crystal	space group	case	method	result	expt.
HfCu2Rb2S4	C222	+3% uniaxial strain along [001]	PBEsol	lowest optical-branch frequency at the BZ center (negative for an imaginary mode) 53.15 cm^-1	-
AgSrO2	P4/mmm	-0.8% uniaxial strain along [001]	HISS	lowest optical-branch frequency at the BZ center (negative for an imaginary mode) 110.5 cm^-1	-
GeSi3	P-4m2	-	PBEsol	lowest optical-branch frequency at the BZ center (negative for an imaginary mode) 116.0 cm^-1; average κ_L at 300 K 72.24 W/m·K; lattice thermal conductivity perpendicular to the c axis at 300 K 75.98 W/m·K; directionally averaged lattice thermal conductivity at 300 K without isotope scattering 79.53 W/m·K	Si0.75Ge0.25 (alloy, amorphous): thermal conductivity = 0.76 W/(m K) (298 K, cross-plane, sputtered film), thermal conductivity = 0.76 W/(m K) (298 K, sputtered film, out-of-plane)
In2B3As4Sb	Cm	-	MACE-MPA-0 (machine-learned potential)	lowest optical-branch frequency at the BZ center (negative for an imaginary mode) 37.80 cm^-1	-
Zn2CaP2	P-3m1	+3% uniaxial strain along [11-20]	r2SCAN	lowest optical-branch frequency at the BZ center (negative for an imaginary mode) 89.73 cm^-1; average κ_L at 300 K 5.819 W/m·K; lattice thermal conductivity perpendicular to the c axis at 300 K 6.384 W/m·K; lattice thermal conductivity κ_L along c at 300 K 4.690 W/m·K; directionally averaged lattice thermal conductivity at 300 K without isotope scattering 5.992 W/m·K	unstrained Zn2CaP2 (P-3m1): thermal conductivity = 3.3 W/(m K) (295 K, experimental lattice thermal conductivity)
Au4Al3Ca	P4/mmm	-	PET-MAD-S 1.6 (machine-learned potential)	lowest optical-branch frequency at the BZ center (negative for an imaginary mode) -40.28 cm^-1	-
TaAlSeCl4	C2	on the lattice of TaGaSeCl4	r2SCAN	lowest optical-branch frequency at the BZ center (negative for an imaginary mode) -73.43 cm^-1	-
Pd4NiCoFe2P4	I-42m	+6.75% shear strain between [100] and [001]	PBEsol	lowest optical-branch frequency at the BZ center (negative for an imaginary mode) 67.52 cm^-1	-
SrMg2Sn2	I4/mmm	-	vdW-DF-cx	lowest optical-branch frequency at the BZ center (negative for an imaginary mode) 52.08 cm^-1	-
Al4GaN2P3	I-4m2	-0.8% biaxial strain in the (001) plane	PBEsol	lowest optical-branch frequency at the BZ center (negative for an imaginary mode) 85.80 cm^-1	-
Bi2Te3-type diindium tritelluride	-	-2.4% uniaxial strain along [0001]	rVV10	lowest optical-branch frequency at the BZ center (negative for an imaginary mode) 23.26 cm^-1	-
Sn2HfS6	P-3m1	on the lattice of HfSn2Se6	rVV10	lowest optical-branch frequency at the BZ center (negative for an imaginary mode) 10.76 cm^-1	-